Computed values

compound; space group; system; functional; remark; volume [Å³ per atom]; expt.
alpha-CdSO4; Pmn21; -; PBEsol; -; 12.3; volume = 12.12 Å³/atom (diffraction)
MgCu2; P6/mmm; -; r2SCAN; -; 14.1; MgCu2 (Fd-3m): volume = 14.42 Å³/atom (diffraction)
AgBa2Sb; Fm-3m; (110) in-plane biaxial strain of +0.5%; PBE+D3(BJ); -; 35.2; -
ReW; Cmmm; -; EAM (force field); -; 14.8; -
LaNbO4; P-4m2; at 12 GPa; PBEsol; -; 11.6; LaNbO4 (C2/c) at ambient pressure: volume = 13.85 Å³/atom (diffraction)
RuHfN2; P4/mmm; -; PBE; -; 10.8; -
Nb2TaCr3C6; P-6; -; PBEsol; -; 10.6; -
NbTa2PS10; Pmm2; under an applied pressure of 0.5 GPa; PBEsol; doubtful: the cell's symmetry or starting geometry may have kept it from a lower structure; 21.3; -
Al3Co3TaTi; R-3m; -; r2SCAN; -; 13.3; -
AlInBN3; P3m1; -; PET-OMat-S (machine-learned potential); -; 10.8; -
TiPdSi2; Pmc21; -; PET-MAD-S 1.6 (machine-learned potential); -; 14.7; -
BiAg3; Pm-3m; -; optB88-vdW; -; 21.2; -
GeF4; I4/mmm; -; PET-OMat-S+D3(BJ) (machine-learned potential); -; 12.8; GeF4 (I-43m): volume = 16.50 Å³/atom (diffraction)
Cu2AgNi; P2; (001) in-plane biaxial strain of +1.5%; PBEsol; -; 12.7; -
Zn4GeSiO8; I-4; -; rigid-ion Morse (force field); -; 11.7; -
L12 NiFe3; -; -; MACE-MPA-0 (machine-learned potential); -; 11.6; -
Mo3TaSe8; Imm2; (010) in-plane biaxial strain of -1%; PBE+D3(BJ); -; 19.7; -
NbLaBa2O6; C2/m; -; r2SCAN; -; 16.2; volume = 16.10 Å³/atom (diffraction)
ScInO3; R32; +1.6% uniaxial strain along [11-20]; PBEsol; -; 12.3; -
cadmium(II) sulfide; P63/mmc; -; PBEsol; -; 20.0; CdS (F-43m): volume = 24.81 Å³/atom (diffraction)
AlNdGe; I41md; (001) in-plane biaxial strain of +1.2%; SevenNet-l3i5 (machine-learned potential); -; 22.8; -
alpha-MnS; Fm-3m; at 12 GPa; PBE; not the ground state; 14.0; MnS (Fm-3m) at ambient pressure: volume = 17.82 Å³/atom (diffraction)
CuNi; P-6m2; -; PBE; -; 11.3; -
Ru3HgC; Pm-3m; -2% uniaxial strain along [110]; PBE; -; 13.7; -